Computed values

[HISS+SOC] orthorhombic HfZrPd2Ge2 [Pmn2_1]: volume per atom = 16.8 Å3/atom
[r2SCAN meta-GGA] tetragonal Ti3RhPt2 [P4/mmm]: volume per atom = 15.1 Å3/atom
[HSE06 hybrid DFT] monoclinic Sc2Zr2Se5S [Pm]: volume per atom = 23.7 Å3/atom
[r²SCAN+rVV10] monoclinic Bi6Sb4SeS [C2/m]: volume per atom = 29.9 Å3/atom
[r2SCAN meta-GGA] orthorhombic Y2Ge5 [Pmmn]: volume per atom = 21.0 Å3/atom
[MACE-MPA-0 (machine-learned potential)] La2PbSnO6 [R3]: volume per atom = 16.7 Å3/atom
[PET-OMat-S (machine-learned potential)] Rh3CoGa4 [P4/mmm]: volume per atom = 13.5 Å3/atom
[r2SCAN meta-GGA] Na3AsS4 [Pmn21]: volume per atom = 26.9 Å3/atom
[PET-OMat-S (machine-learned potential)] rhombohedral RhNiSi4 [R-3m]: volume per atom = 14.3 Å3/atom
[r2SCAN meta-GGA] altaite (PbTe): volume per atom = 34.9 Å3/atom [observed: volume 33.73 Å³/atom (diffraction)]
[HSE06 hybrid DFT] monoclinic Cu2ZrS3 [C2/m]: volume per atom = 19.2 Å3/atom
[r2SCAN meta-GGA] tetragonal Nb4VMn5 [P4/mmm]: volume per atom = 13.7 Å3/atom
[PET-MAD-S 1.6 (machine-learned potential)] cubic ZnPbSi [F-43m]: volume per atom = 23.9 Å3/atom
[DFT (PBEsol)] In5CP3N [Cm]: volume per atom = 17.7 Å3/atom
[r2SCAN meta-GGA] orthorhombic RuPd2Pt6 [Immm] (remark: doubtful: the cells may be in different spin or electronic states, so their differences needn't come from the stated change): volume per atom = 15.0 Å3/atom
[DFT (PBEsol)] orthorhombic CsRbF4 [Cmmm]: volume per atom = 19.5 Å3/atom
[DFT (PBEsol)] monoclinic Ca2LaYGa4SiGe3 [Cm]: volume per atom = 21.7 Å3/atom
[HSE06 hybrid DFT] orthorhombic Ni3Fe3Cu2 [Cmmm]: volume per atom = 11.9 Å3/atom
[TPSS] monoclinic Cu2AlBS4 [C2]: volume per atom = 16.4 Å3/atom
[SevenNet-l3i5 (machine-learned potential)] monoclinic In2MnTi2S6 [C2/m]: volume per atom = 21.8 Å3/atom
[PET-OMat-S (machine-learned potential)] monoclinic Cu5Co3Ni6 [Cm]: volume per atom = 11.2 Å3/atom
[SevenNet-l3i5 (machine-learned potential)] orthorhombic Y2Sc6SbAs7 [Imm2]: volume per atom = 22.4 Å3/atom
[MACE-MPA-0+D3(BJ) (machine-learned potential)] tetragonal CdInGaGeN4 [I-4]: volume per atom = 13.3 Å3/atom
[DFT (PBEsol)] tetragonal TiRh4ZnInGa [I-4m2]: volume per atom = 14.2 Å3/atom
[r²SCAN+D3(BJ)] TiSn2S6 [R-3]: volume per atom = 22.0 Å3/atom
[DFT (PBEsol)] monoclinic Hf2NbWC4 [C2/m]: volume per atom = 11.3 Å3/atom
[MACE-MPA-0 (machine-learned potential)] Sc5SbSe4 [Immm]: volume per atom = 21.5 Å3/atom
[r2SCAN meta-GGA] cubic CaHfIrGa [F-43m]: volume per atom = 17.6 Å3/atom
[r2SCAN meta-GGA] monoclinic SnPb5SeTeS4 [Pm]: volume per atom = 28.8 Å3/atom
[PET-OMAD-S (machine-learned potential)] HfZrSe4 [Pc]: volume per atom = 22.3 Å3/atom
[rev-vdW-DF2] orthorhombic H4Hg2N2BrCl [Pmm2]: volume per atom = 16.0 Å3/atom
[DFT (PBEsol)] orthorhombic LaPtAuAl5 [Imm2]: volume per atom = 18.7 Å3/atom